DFT results

GGA-PBEsol predicts that lanthanum manganese germanide (LaMnGe) (Pmmn) (two-up, two-down spin sequence) has an electronic DOS in a window of about ±0.4 eV centered on the Fermi energy of 0.955 states/eV per atom, a maximum spin magnetic moment on a single atom of 2.315 μB and an E − E(FM start) of -18.21 meV per Mn atom. In the lab, LaMnGe (P4/nmm) shows an ordered moment of 3.58 μB (for Mn, 2 K, neutron powder diffraction).

r²SCAN gives Si4Ge7C5 (Pm) an electronic DOS in a window of about ±0.4 eV centered on the Fermi energy of 0.198 states/eV per atom.

GGA-PBEsol gives vanadium oxide (V₄O₉) (Pnma) an electronic DOS in a window of about ±0.4 eV centered on the Fermi energy of 0.322 states/eV per atom, a spin polarisation in the vicinity of the Fermi level of 50.44 % and a maximum spin magnetic moment on a single atom of 0.765 μB.

r²SCAN predicts that intermetallic YMn₃Ga₉ (C2/m) (uniaxially strained by -1.5% along [001]) has an electronic DOS in a window of about ±0.4 eV centered on the Fermi energy of 0.421 states/eV per atom, a spin polarisation in the vicinity of the Fermi level of -24.18 % and a maximum spin magnetic moment on a single atom of 3.198 μB.

SCAN+rVV10 gives TaSn2Pt2Te10 (C2/m) an electronic DOS in a window of about ±0.4 eV centered on the Fermi energy of 0.461 states/eV per atom.

LDA predicts that Y3ZnGa2 (I4/mmm) (I4/mmm order with 67% unlike pairs) has an electronic DOS in a window of about ±0.4 eV centered on the Fermi energy of 0.596 states/eV per atom.

HSE gives MnIrCoAl (P4/nmm) an electronic DOS in a window of about ±0.4 eV centered on the Fermi energy of 0.373 states/eV per atom, a spin polarisation in the vicinity of the Fermi level of -32.06 % and a maximum spin magnetic moment on a single atom of 3.924 μB.

LDA gives W₄Ta₂C₃N₃ (P3m1) an electronic DOS in a window of about ±0.4 eV centered on the Fermi energy of 0.250 states/eV per atom.

GGA-PBEsol gives GaIn₅NAs₅ (Cm) (under 6 GPa) an electronic DOS in a window of about ±0.4 eV centered on the Fermi energy of 0.113 states/eV per atom.

r²SCAN predicts that cadmium copper oxide (CdCu₇O₈) (P3m1) ((0001) in-plane biaxial strain of -1.5%) has an electronic DOS in a window of about ±0.4 eV centered on the Fermi energy of 0.992 states/eV per atom, a strain energy of 2.401 meV atom⁻¹ and a mean biaxial stress (tension positive) of -2.168 GPa.

r²SCAN predicts that ordered Hf₀.₅Ti₀.₅Rh₃In₂ (Amm2) ((001) in-plane biaxial strain of -2%) has an electronic DOS in a window of about ±0.4 eV centered on the Fermi energy of 0.488 states/eV per atom, a strain energy of 11.01 meV atom⁻¹ and a mean biaxial stress (tension positive) of -5.429 GPa.

r²SCAN predicts that ordered Hf₀.₅Zr₁.₅PbAs (P3m1) has an electronic DOS in a window of about ±0.4 eV centered on the Fermi energy of 0.659 states/eV per atom.

r²SCAN predicts that Li2MgNi3H9 (P-3m1) (+1.5% biaxial strain in the (0001) plane) has an electronic DOS in a window of about ±0.4 eV centered on the Fermi energy of 0.136 states/eV per atom, a strain energy of 1.721 meV atom⁻¹ and a mean biaxial stress (tension positive) of 2.830 GPa.

vdW-DF-cx predicts that intermetallic Ir₁₂Co₂Ni (I4/m) ((001) in-plane biaxial strain of +1.6%) has an electronic DOS in a window of about ±0.4 eV centered on the Fermi energy of 1.188 states/eV per atom, a spin polarisation in the vicinity of the Fermi level of -1.16 % and a maximum spin magnetic moment on a single atom of 0.887 μB.

r²SCAN+D3(BJ) predicts that tantalum tungsten sulfide (TaW₃S₈) (Imm2) (under 3 GPa) has an electronic DOS in a window of about ±0.4 eV centered on the Fermi energy of 0.223 states/eV per atom.

LAK predicts that intermetallic Ru₂NiCuAl₂ (P4mm) (under 10 GPa) has an electronic DOS in a window of about ±0.4 eV centered on the Fermi energy of 0.770 states/eV per atom.

r²SCAN predicts that rhodium iron bismuth oxide (RhFeBi₂O₈) (Cmmm) has an electronic DOS in a window of about ±0.4 eV centered on the Fermi energy of 0.344 states/eV per atom, a spin polarisation in the vicinity of the Fermi level of -19.83 % and a maximum spin magnetic moment on a single atom of 4.033 μB.

SOGGA predicts that FeNi2B (Pnma) has an electronic DOS in a window of about ±0.4 eV centered on the Fermi energy of 0.790 states/eV per atom, a spin polarisation in the vicinity of the Fermi level of -48.86 % and a maximum spin magnetic moment on a single atom of 2.301 μB.

TASK predicts that FePO (P2₁/c) has an electronic DOS in a window of about ±0.4 eV centered on the Fermi energy of 0.285 states/eV per atom, a spin polarisation in the vicinity of the Fermi level of -93.17 % and a maximum spin magnetic moment on a single atom of 1.268 μB.

r²SCAN predicts that sodium calcium tantalum nitride (NaCa₃Ta₄N₈) (R3̄m) (uniaxially strained by -0.75% along [112̄0]) has an electronic DOS in a window of about ±0.4 eV centered on the Fermi energy of 0.283 states/eV per atom, a strain energy of 0.890 meV atom⁻¹ and a tension-positive uniaxial stress of -3.009 GPa.

r²SCAN+rVV10 predicts that Hf3Ta2Se9Te (P3m1) has an electronic DOS in a window of about ±0.4 eV centered on the Fermi energy of 0.305 states/eV per atom.

r²SCAN gives ordered Ba₀.₅Ca₀.₅InBi₂ (Imma) (keeping the BaCaMg₂Bi₄ lattice) (remark: doubtful) an electronic DOS in a window of about ±0.4 eV centered on the Fermi energy of 0.578 states/eV per atom.

BEEF-vdW predicts that CoSr₂B₂O₆ (C2/m) (under biaxial strain of +3% in the (001) plane, other dimensions fixed) (remark: doubtful: the run may have ended in a false, metastable or unconverged electronic or spin state) has an electronic DOS in a window of about ±0.4 eV centered on the Fermi energy of 0.313 states/eV per atom and a spin polarisation in the vicinity of the Fermi level of -98.55 %.

rVV10 predicts that vanadium sulfide (VS₃) (P1̄) has an electronic DOS in a window of about ±0.4 eV centered on the Fermi energy of 0.300 states/eV per atom and a maximum spin magnetic moment on a single atom of 0.921 μB.